{"formula": "Y2O3(0001) surface", "sg": "R-3c", "case": "15.2 Å slab", "xc": "GGA-PBE", "EA [eV]": 1.23, "lab value": "Y2O3 (Ia-3): electron affinity = 1.84 eV"}
{"formula": "SrH2", "sg": "Fm-3m", "case": "(110) surface, 10.4 Å film", "xc": "HSE06@PBE", "EA [eV]": 1.48}
{"formula": "sinoite (Si2N2O)", "case": "(110) slab, 9.4 Å slab", "xc": "RPBE", "EA [eV]": 2.96}
{"formula": "Na2CdSnS4(001) surface", "sg": "I-42m", "case": "6.6 Å slab", "xc": "GGA-PBEsol", "EA [eV]": 5.78}
{"formula": "thortveitite (Sc2Si2O7)", "sg": "C2/m", "case": "(110) surface, 15.1 Å film", "xc": "DFT-LDA", "EA [eV]": 3.40}
{"formula": "K3Cl2Br(001) surface", "sg": "Immm", "case": "20.7 Å slab", "xc": "PBE0@PBE", "EA [eV]": 0.86}
{"formula": "ordered InTe0.5Se0.5", "sg": "Cm", "case": "atomically thin sheet, 1L", "xc": "HSE06@PBE", "remark": "doubtful", "EA [eV]": 3.98}
{"formula": "CdSbSe3", "case": "atomically thin sheet", "xc": "GGA-PBEsol", "EA [eV]": 4.86}
{"formula": "rhombohedral Bi2Se3", "sg": "R-3m", "case": "sheet, 2 layers", "xc": "PBEsol+D3", "EA [eV]": 5.14}
{"formula": "tungstenite (WS2)", "sg": "P63/mmc", "case": "atomically thin sheet, 2L", "xc": "GGA-PBE", "EA [eV]": 3.90, "lab value": "WS2 (R3m): electron affinity = 3.62 eV (film, 1 layer, inverse photoemission with UPS)"}
{"formula": "h-MgO", "sg": "P63/mmc", "case": "(0001) surface, 6.3 Å film", "xc": "r²SCAN", "EA [eV]": 1.94, "lab value": "MgO (Fm-3m): electron affinity = 0.85 eV"}
{"formula": "GeBiSbTe4", "sg": "R3m", "case": "atomically thin sheet, 1L", "xc": "vdW-DF-cx", "remark": "doubtful", "EA [eV]": 4.92}
{"formula": "KScBr4(010) surface", "sg": "Cmmm", "case": "5.3 Å slab", "xc": "GGA-PBEsol", "EA [eV]": 3.66}
{"formula": "wurtzite AlN(10-10) surface", "case": "5.4 Å slab", "xc": "PBE+D3", "EA [eV]": 2.91, "lab value": "AlN (wurtzite, P63mc): electron affinity = 1.9 eV (298 K)"}
{"formula": "ordered Sn0.5Ge0.5S0.5Se0.5", "sg": "Pmc21", "case": "atomically thin sheet, 2L", "xc": "HSE06@PBE", "remark": "doubtful", "EA [eV]": 3.83}
{"formula": "ordered W0.5Mo0.5S2", "sg": "Pm", "case": "atomically thin sheet, 4L", "xc": "HSE06@PBE", "remark": "doubtful", "EA [eV]": 3.95}
{"formula": "BiSbSe2Te", "sg": "R3m", "case": "atomically thin sheet, 1L", "xc": "HSE06@PBE", "EA [eV]": 4.42}
{"formula": "Pb6S5Se(110) surface", "sg": "P2/m", "case": "11.1 Å slab", "xc": "GGA-PBE", "EA [eV]": 4.00}
{"formula": "Li3AgPCl(11-20) surface", "sg": "R3m", "case": "14.2 Å slab", "xc": "WC", "EA [eV]": 2.82}
{"formula": "GaAlNAs(11-20) surface", "sg": "R3m", "case": "5.3 Å slab", "xc": "GGA-PBE", "EA [eV]": 4.24}
{"formula": "ordered Sn0.5Ge0.5Se2", "sg": "P2/m", "case": "atomically thin sheet, 4L", "xc": "PBE+D3(BJ)", "EA [eV]": 5.64}
{"formula": "ordered WSe1.5S0.5", "sg": "Cm", "case": "atomically thin sheet, 2L", "xc": "r²SCAN", "remark": "doubtful", "EA [eV]": 3.53}
{"formula": "ordered Hf0.5Zr0.5O2(010) surface", "sg": "Pc", "case": "10.5 Å slab", "xc": "r²SCAN", "EA [eV]": 2.96}
{"formula": "InGaPAs", "sg": "R3m", "case": "(11-20) surface, 12.4 Å film", "xc": "HSE06@PBE", "EA [eV]": 3.90}